Simulation summary

1. chalcopyrite CuGaSe2, -0.5% [110] uniaxial strain: PBEsol frequency of the lowest Γ-point optical mode (negative values denote imaginary frequencies) 63.23 cm⁻¹
2. HfMoN2 in P-6m2, hexagonal: r²SCAN density of states N(E) averaged over approximately EF ± 0.2 eV 0.231 states/eV per atom, Fermi velocity averaged over the Fermi surface 2.235 10⁵ m/s
3. Mn3B2O6 in Pnnm, orthorhombic: r²SCAN maximum spin magnetic moment on a single atom 4.570 μ_B
4. ordered Ga0.5Al0.5As in P-4m2, tetragonal, -4.5% (001) biaxial strain: GW (G0W0 from PBE) calculated minimum direct energy gap 1.971 eV
5. In3GaTe2Se2 in Cm, monoclinic, -1.5% [100] uniaxial strain: PBE+D3(BJ) a 17.00 Å, cell parameter along the b axis 4.108 Å, lattice parameter c 7.131 Å, calculated density 5.585 g/cm^3, average nearest-neighbour interatomic distance 2.651 Å, shortest Te nearest-neighbour distance 2.692 Å
6. Sn3Se2Te in P-3m1, trigonal, -1.5% (0001) biaxial strain: PBE strain-induced change in total energy 2.946 meV per atom, direction-averaged in-plane stress σip (positive for tension) -1.079 GPa
7. SbAsNb2O8 in P1, triclinic: PBEsol mean atomic volume 12.9 A^3/atom
8. ZrS2 in P-3m1, trigonal: PBE+D3(BJ) (remark: without LO-TO splitting) highest Γ-point phonon frequency 324 cm⁻¹; vs experiment: highest zone-centre phonon 335 cm⁻¹ (Raman at room temperature)
9. AlGa3P4 in P-43m: PBE mean atomic volume 21.0 A^3/atom
10. SrPbSn2O6 in Pmn2_1, orthorhombic: SevenNet-l3i5 (machine-learned potential) Debye temperature (elastic) 414.4 K
11. Ni7Si4 in P-6m2, hexagonal: PBEsol mean atomic volume 11.1 A^3/atom
12. Si2CGe in P-4m2, tetragonal: PBE+D3(BJ) (remark: without LO-TO splitting) highest Γ-point phonon frequency 623 cm⁻¹
13. Ru2PtNi in P4/mmm, tetragonal: SevenNet-l3i5 (machine-learned potential) bulk modulus B0 230 GPa
14. MgBr2 in R-3m, rhombohedral: PBE+D3(BJ) bulk modulus B0 20 GPa
15. TiSiC2 in P3m1, trigonal, +1.5% (0001) biaxial strain: PBEsol mean atomic volume 11.6 A^3/atom
16. Ta2NbC3 in P-6m2, hexagonal: PET-OMAD-S (machine-learned potential) Hill shear modulus 122.8 GPa, VRH Young's modulus 319.3 GPa, C11 431.6 GPa, C12 148.5 GPa, C13 165.2 GPa, C33 614.6 GPa
17. SiGe2N4 in P2_1/m, monoclinic, P = 4 GPa: PET-OMat-S (machine-learned potential) mean atomic volume 11.7 A^3/atom
18. Ag5CuSn2 in Pmm2, +3% biaxial strain in the (001) plane, other dimensions held: PBEsol (remark: doubtful) strain-induced change in total energy 19.70 meV per atom
19. GeSiN2O in Cm: PBE0 calculated band gap Eg 5.82 eV
20. TiMo2VTe8 in Pm, monoclinic, -3.6% biaxial strain parallel to (001), zero out-of-plane strain: vdW-DF-cx density of states N(E) averaged over approximately EF ± 0.4 eV 0.479 states/eV per atom
21. InN, -0.75% [1-100] uniaxial strain: GFN1-xTB (tight binding) (remark: without LO-TO splitting) highest Γ-point phonon frequency 433 cm⁻¹; vs experiment: InN (F-43m): highest zone-centre phonon 457 cm⁻¹ (film, Raman scattering)
22. MoReS4 in P-6m2, hexagonal, P = 3 GPa: r2SCAN+rVV10 net magnetic moment μ 0.13 Bohr magnetons per atom
23. In2BAsSb2 in P3m1, trigonal: r2SCAN+D3(BJ) calculated band gap Eg 0.00 eV
24. alpha-cristobalite SiO2, +2.4% (001) biaxial strain: HSEsol calculated minimum direct energy gap 7.254 eV; vs experiment: unstrained SiO2 (P42/mnm): optical gap 8.75 eV (single crystal, 290 K, optical absorption threshold)
25. Ga3AlO6 in Cm: TASK me* 0.33 m_e
26. Ga6AlAs6Sb in Cm, monoclinic, +1.6% (001) biaxial strain: GFN1-xTB (tight binding) mean atomic volume 24.8 A^3/atom
27. GeSb2Te4, sheet, +2% uniaxial strain along a shortest lattice vector: rSCAN calculated band gap Eg 0.38 eV
28. MgAg2 in Fd-3m, cubic: EAM (force field) mean atomic volume 19.5 A^3/atom
29. CdZnSeTe in Pmm2, orthorhombic: PBE frequency of the lowest Γ-point optical mode (negative values denote imaginary frequencies) 45.62 cm⁻¹
30. Pb2HfZrO6 in Fm-3m, cubic: PBEsol frequency of the lowest Γ-point optical mode (negative values denote imaginary frequencies) -178.0 cm⁻¹
31. MnCoNi2 in Pmmm, orthorhombic, -1% [001] uniaxial strain: PBEsol net magnetic moment μ 0.00 Bohr magnetons per atom
32. ordered Ga0.5Al0.5Sb in P3m1, trigonal, +0.5% [1-100] uniaxial strain: LDA (remark: without LO-TO splitting) highest Γ-point phonon frequency 320 cm⁻¹